Computed values

Compound  Symmetry  Case  Theory  Remark  Result  observed
γ-CuBr  F-43m  +2% biaxial strain in the (001) plane  DFT (PBEsol)  -  V/N 22.0 Å3/atom  unstrained CuBr (F-43m): volume 23.09 Å³/atom (diffraction)
PbRuO3  Pm-3m  -  DFT (r2SCAN)  doubtful  net magnetic moment μ 0.44 μ_B/atom  -